Calculated properties

Crystal; Symmetry; Case; Functional; Remark; Result; measured
NbCeBaNaO6; F-43m, no. 216; -; MACE-MPA-0 (machine-learned potential); -; average volume per atom 15.5 Å3/atom; -
wurtzite gallium phosphide; P63mc, no. 186; -1% uniaxial strain along [11-20]; PBEsol; -; mean lateral strain ε_lat 0.210 %; -
ordered In0.2Ga0.4Al0.4As; Imm2, no. 44; on the lattice of InGa2Al2Sb5; TPSS; -; calculated band gap Eg 0.00 eV; -
PbTaPCl; -; isolated sheet; RPBE; doubtful; WF 3.76 eV; -
SbFeO2F2; C2/c, no. 15; at 2 GPa; PET-OMat-S (machine-learned potential); -; average volume per atom 13.4 Å3/atom; SbFeO2F2 (C2/c) at ambient pressure: volume 13.15 Å³/atom (293 K, diffraction)
VMnCoAl; F-43m; on the lattice of NbMnCoAl; PBE; -; lowest zone-centre optic mode frequency (negative when imaginary) 168.7 1/cm; -
Li2TaNbO6; R3; +1.5% biaxial strain in the (0001) plane; PBE; -; lattice strain Δd/d0 of the (0001) planes -0.376 %; -
VTiSi2; Cmmm, no. 65; -; PET-MAD-S 1.6 (machine-learned potential); -; compression modulus 146 GPa; -
perovskite-type Rh3ScB; -; -; PBEsol; -; average volume per atom 13.6 Å3/atom; volume 13.56 Å³/atom (diffraction)
Mo2CdCaO8; I-4, no. 82; -; SevenNet-l3i5 (machine-learned potential); -; "elastic tensor component C44 16.72 GPa; Poisson's ratio (Hill) 0.371; aggregate compressional wave velocity VP 4.745 km s⁻¹; polycrystalline transverse sound velocity 2.147 km s⁻¹; θD from the mean sound velocity 303.9 K"; -
ordered W0.5Mo0.5S0.5Te1.5; P3m1, no. 156; -; HSEsol; -; calculated band gap Eg 0.86 eV; -
Ni2PdPt; Cm, no. 8; spins alternating (100) planes; LDA; -; magnetic moment 0.00 μ_B/atom; -
W; Im-3m; -; LAK; -; "elastic tensor component C44 138.8 GPa; Poisson's ratio (Hill) 0.288; aggregate compressional wave velocity VP 5.183 km s⁻¹; polycrystalline transverse sound velocity 2.827 km s⁻¹; θD from the mean sound velocity 371.2 K"; C44 160.7 GPa (single crystal, 300 K, adiabatic), Poisson's ratio 0.28 (bulk), longitudinal speed of sound 5.22 km/s (polycrystal, 295 K), transverse speed of sound 2870 m/s, or 2.87 km/s (bcc), Debye temperature 400 K (compiled low-temperature limit)
Al3V4Er2C3; Cmcm, no. 63; -; PBE; -; "unit-cell parameter a 9.373 Å; lattice constant b 5.418 Å; length of lattice vector c 13.42 Å"; -
Sn2SiC; P-6m2, no. 187; -; rev-vdW-DF2; -; enthalpy of formation 1.81 eV/atom; -
SnGeSe4; -; sheet; LDA; -; VBM depth below vacuum 6.12 eV; -